First-principles data

Q: What does r2SCAN, on the structure from HSE06 give for Dy₂ZrS₅ (dysprosium zirconium sulfide) [No. 62]?
A: The high-frequency dielectric constant calculated with r2SCAN is 8.31.

Task: estimate the r2SCAN, on the structure from HSEsol result for wurtzite zinc monosulfide.
Answer: high-frequency dielectric constant calculated with r2SCAN 5.39
In experiments on ZnS (F-43m), the electronic permittivity is 5.13.

Q: What does r2SCAN, on the structure from r2SCANh give for RbAgHfTe₃ (rubidium silver hafnium telluride) [No. 11]?
A: The high-frequency dielectric constant calculated with r2SCAN is 8.14.

Q: What does r2SCAN, on the structure from r2SCANh give for ordered Hg₀.₂Cd₀.₈Te [No. 82]?
A: The high-frequency dielectric constant calculated with r2SCAN is 8.46.